First-principles data

## AcAgOS (space group P4/nmm), on the lattice of AcAgOSe
MACE-MPA-0+D3(BJ) (machine-learned potential) results
min. optical phonon freq. at Γ (imag. as negative): 33.71 cm-1

## Li3LuBr6 (space group R3)
rSCAN results
computed Eg (direct): 5.187 eV

## ScHfZr3 (space group Cm)
DFT (r2SCAN) results
mean Zr–neighbor distance (12 nearest neighbors): 3.204 Å
mean Hf–neighbor distance (12 nearest neighbors): 3.196 Å

## Rh5Cu (space group P4/mmm), at 16 GPa
HISS results
atomic volume: 13 Å^3/atom

## ScGaAl2N4 (space group Cm)
PET-OMAD-S (machine-learned potential) results
shear modulus (VRH average): 77.10 GPa
Young's modulus E in the Hill approximation: 201.6 GPa
Hill-averaged Poisson ratio: 0.307
polycrystalline longitudinal sound velocity: 8.304 km s⁻¹
transverse acoustic velocity vT in polycrystalline form: 4.379 km s⁻¹
elastic Debye temperature θD: 643.9 K

## TiVRu2N2 (space group Imm2)
DFT (PBEsol) results
remark: without LO-TO splitting
highest Γ-point phonon frequency: 618 cm-1

## Sc2Ag3 (space group I4/mmm)
PET-OMat-S (machine-learned potential) results
remark: without LO-TO splitting
highest Γ-point phonon frequency: 207 cm-1

## YInSc2Te2 (space group P4mm), -0.8% biaxial strain in the (001) plane
DFT (r2SCAN) results
a: 4.396 Å
lattice parameter c: 8.167 Å
ρ: 5.776 g/cm3
average distance from each atom to its closest neighbor: 3.033 Å
minimum first-shell coordination distance d_min of In: 3.195 Å
longest In–X distance (X = first-shell neighbor): 3.963 Å

## RbCdSb (space group P63/mmc)
MACE-MPA-0+D3(BJ) (machine-learned potential) results
elastic stiffness coefficient c44: 11.33 GPa
Hill-averaged Poisson ratio: 0.260
polycrystalline longitudinal sound velocity: 2.981 km s⁻¹
transverse acoustic velocity vT in polycrystalline form: 1.698 km s⁻¹
elastic Debye temperature θD: 170.3 K

## HfSiC2 (space group Cm)
r2SCAN-L results
remark: doubtful
CBM effective mass: 0.44 m_0

## MgIr2Ga (space group Fm-3m)
RPA@PBEsol results
remark: doubtful: it includes the strain energy of another functional's geometry
formation energy per atom: -0.5 eV atom⁻¹

## K2HgTe (space group Fm-3m)
PBEsol on HSE06 bands with spin–orbit coupling results
direction-averaged μe at room temperature: 53.34 cm² V⁻¹ s⁻¹

## ScRuNiAl (space group F-43m)
DFT (LDA) results
formation energy per atom: -0.7 eV atom⁻¹

## In4Al3P7 (space group R3m)
SOGGA11 results
formation energy per atom: -0.4 eV atom⁻¹

## Sn5Ge2Si3 (space group Imm2), -2.4% biaxial strain in the (100) plane
MACE-MPA-0 (machine-learned potential) results
remark: without LO-TO splitting
highest Γ-point phonon frequency: 382 cm-1

## SnGe5C2 (space group R3m), +1.5% biaxial strain in the (0001) plane, other dimensions held
DFT (r2SCAN) results
electronic DOS in a window of about ±0.2 eV centered on the Fermi energy: 0.061 states/eV per atom
strain energy Es: 4.812 meV/atom
mean in-plane stress σ∥ (positive = tensile): 2.644 GPa

## Ti4N (space group Pm-3m)
LAK results
electronic DOS in a window of about ±0.2 eV centered on the Fermi energy: 0.977 states/eV per atom

## TaCu3 (space group P4/mmm)
DFT (LDA) results
atomic volume: 12 Å^3/atom

## La6N4TeS (space group C2/m)
r2SCAN-L results
remark: doubtful: it includes the strain energy of another functional's geometry
formation energy per atom: -1.7 eV atom⁻¹

## Ca3ZnAl3Ga2 (space group P-62m), on the lattice of Ca3ZnAl3Sn2
HSEsol results
electronic DOS in a window of about ±0.2 eV centered on the Fermi energy: 0.383 states/eV per atom

## Be2Cd3STe4 (space group Imm2)
HSE12s results
computed bandgap energy: 1.8 eV

## RhAuCuZn (space group Pmmm)
SevenNet-l3i5 (machine-learned potential) results
shear modulus (VRH average): 43.95 GPa
Young's modulus E in the Hill approximation: 120.2 GPa
Hill-averaged Poisson ratio: 0.367
polycrystalline longitudinal sound velocity: 4.153 km s⁻¹
transverse acoustic velocity vT in polycrystalline form: 1.901 km s⁻¹
elastic Debye temperature θD: 260.8 K

## CdHgZn2S4 (space group Amm2)
hybrid DFT (HSE06) results
computed Eg (direct): 1.967 eV

## kesterite-type copper manganese tin sulfide
PBEsol+DMFT results
remark: not the ground state
largest long-lived d-shell local moment in the paramagnetic state: 4.370 μ_B
largest instantaneous d-shell magnetic moment: 4.426 μ_B

## ScMnCo4 (space group F-43m)
DFT (PBEsol) results
remark: without LO-TO splitting
highest Γ-point phonon frequency: 383 cm-1

## HgCd2Sn2Te5 (space group Imm2), on the lattice of HgPb2Sn2Te5
DFT (r2SCAN) results
remark: without LO-TO splitting
highest Γ-point phonon frequency: 112 cm-1

## Pd (palladium)
r2SCAN+rVV10 results
electronic DOS in a window of about ±0.2 eV centered on the Fermi energy: 2.110 states/eV per atom
mean Fermi velocity ⟨vF⟩: 2.992 10⁵ m/s
directionally averaged bare plasma frequency: 7.404 eV
(ρλ)_avg over directions: 4.405 10⁻¹⁶ Ω m²
observed: plasma energy 5.46 eV (Drude fit by eye to infrared optical constants)

## hexagonal titanium diboride
DFT (r2SCAN) results
a: 3.025 Å
lattice parameter c: 3.222 Å
ρ: 4.519 g/cm3
average distance from each atom to its closest neighbor: 1.956 Å
minimum first-shell coordination distance d_min of Ti: 2.376 Å
longest Ti–X distance (X = first-shell neighbor): 2.376 Å
observed: a = 3.03, c = 3.21 Å (AlB2 type), density 4.48 g/cm³ (bulk ceramic)

## akimotoite (magnesium metasilicate), -0.75% uniaxial strain along [1-100]
hybrid DFT (HSE06) results
computed Eg (direct): 8.319 eV
observed: unstrained MgSiO3 (enstatite, Pbca): band gap 8.8 eV (300 K, normal-incidence specular reflectance)

## ErPtBi (space group F-43m), -1% biaxial strain in the (001) plane
DFT (r2SCAN) results
net magnetization: 1.0 μB/atom

## NaLa2AgTe4 (space group P2/m)
B3LYP results
computed bandgap energy: 2.5 eV

## HfCu (space group Pmma)
PET-OMAD-S (machine-learned potential) results
remark: doubtful
min. optical phonon freq. at Γ (imag. as negative): 19.78 cm-1